Computed values

BaMg2O7Si2 in C2/c by r²SCAN -> shear modulus 43 GPa, Young's modulus 106 GPa
Mg2S2SeZn in Cmc21 by r2SCAN+rVV10 -> formation energy -1.35 eV/atom
OsTcTi2(311) slab in Fm-3m by r²SCAN -> work function 3.78 eV
Co24Ir7LiSc16 in C2/m by r²SCAN -> density 8.39 g/cm³, energy above competing phases 44 meV/atom, cohesive energy 5.22 eV/atom, states at Fermi level 0.54 per eV per atom
L12 Pt3Sc(110) slab by r2SCAN+rVV10 -> surface energy 2.55 J/m2
Hf2TaC3 in P-3m1 by r²SCAN -> shear modulus 217 GPa, Young's modulus 516 GPa
CaCuY in Cmcm by r2SCAN+rVV10 -> formation energy -0.10 eV/atom
Pt7Cu in Fm-3m, neutral Pt vacancy by r2SCAN with the RPA's correction -> energy of a vacancy of Pt with the RPA's correction 1.30 eV
Co3Ir5 in C2/c, (20-1) surface by r²SCAN -> work function 5.24 eV
Sc5N4 in R-3m by GGA-PBEsol -> density 4.10 g/cm³, energy above competing phases 16 meV/atom, states at Fermi level 0.22 per eV per atom
CdSb2Sn in I-42d, yttrium-on-cadmium substitution by a hydrogen-like model (on r2SCAN's band mass) (remark: a hydrogen-like estimate) -> defect's donor level by HSE06, below the conduction-band bottom 0.00 eV, defect's deepest level by HSE06, from the nearer band edge 0.00 eV
B2FeO4 in P-1 by r2SCAN+U -> bulk modulus 177 GPa
α-sodium metavanadate in C2/c by r2SCAN+rVV10 -> volume 13.4 Å³/atom [experimental value: NaVO3 (Cc): volume 13.74 Å³/atom (diffraction)]
Ba2PbO3 in P21/c, (001) surface by r²SCAN -> surface energy 0.41 J/m2
La4O18Si5W in P1, spin polarisation off by r²SCAN -> volume 14.1 Å³/atom
Ir5Mn in Cmmm by r²SCAN -> formation energy -0.16 eV/atom
Y2IrO6 in P21/c by r²SCAN -> elongation of the equilibrium shape 1.04, flatness of the equilibrium shape 1.12, share of the equilibrium shape on its main form of face 44 %, mean surface energy of the equilibrium shape 0.831 J/m², formation energy of a 5 nm particle -2.375 eV per atom
B3Co10Sn in Fm-3m by r²SCAN -> volume 10.2 Å³/atom
arsenopyrite iron arsenic sulfide by HSE -> calculated least direct gap 1.66 eV, calculated band gap with spin-orbit coupling 1.30 eV [experimental value: band gap 0.78 eV]
Ga2Gd4O9 in P21/c by r2SCAN, with HSE06's ε∞ -> highest vibration at Γ, with the longitudinal shift 794 cm⁻¹
AsBr3Pr3 in I4132 by HSE (remark: 4f levels left out) -> calculated band gap 0.00 eV
O8SnZr3(1-10) slab in P1, on: cation by r²SCAN (remark: with the NH3 split) -> adsorption energy of NH3 on a metal or metalloid ion -1.73 eV
As3Se2 in C2/m by rev-vdW-DF2 -> density 4.63 g/cm³, energy above competing phases 122 meV/atom, states at Fermi level 0.01 per eV per atom
bismuth copper oxytelluride(102) slab in P4/nmm by the study of adsorption in BEEF-vdW (on RPBE's structures) -> spread of the adsorption energy of H over BEEF-vdW's ensemble 0.10 eV, spread of the adsorption energy of CH3 over BEEF-vdW's ensemble 0.15 eV, spread of the adsorption energy of H less that of CH3 over BEEF-vdW's ensemble 0.15 eV
Hf3Si4Zr2 in P21/c by r²SCAN -> shear modulus 97 GPa, Young's modulus 239 GPa
Hg3SbSr4(100) slab in I4/mmm by r²SCAN -> work function 2.88 eV
Ba3O7V2(001) slab in I4/mmm by r2SCAN+U (remark: with the H2O split) -> adsorption energy of H2O on a metal or metalloid ion -1.13 eV, adsorption energy of CO on a metal or metalloid ion less that of H2O 0.94 eV
LaBi7Si8O28 in C2 by r2SCANh -> magnetic moment 0.00 μB/atom
Al2B2CoMn2(101) slab in Cmmm by r²SCAN -> surface energy 2.14 J/m2
Ti2Pd9Sb in P4/mmm by r²SCAN -> shear modulus 73 GPa, Young's modulus 193 GPa
MgPdTe(110) slab in F-43m by r²SCAN -> adsorption energy of whole H2O in r2SCAN -0.96 eV
Ag4Se8Sn3(11-26) slab in R-3m by r2SCAN+rVV10 -> surface energy 0.48 J/m2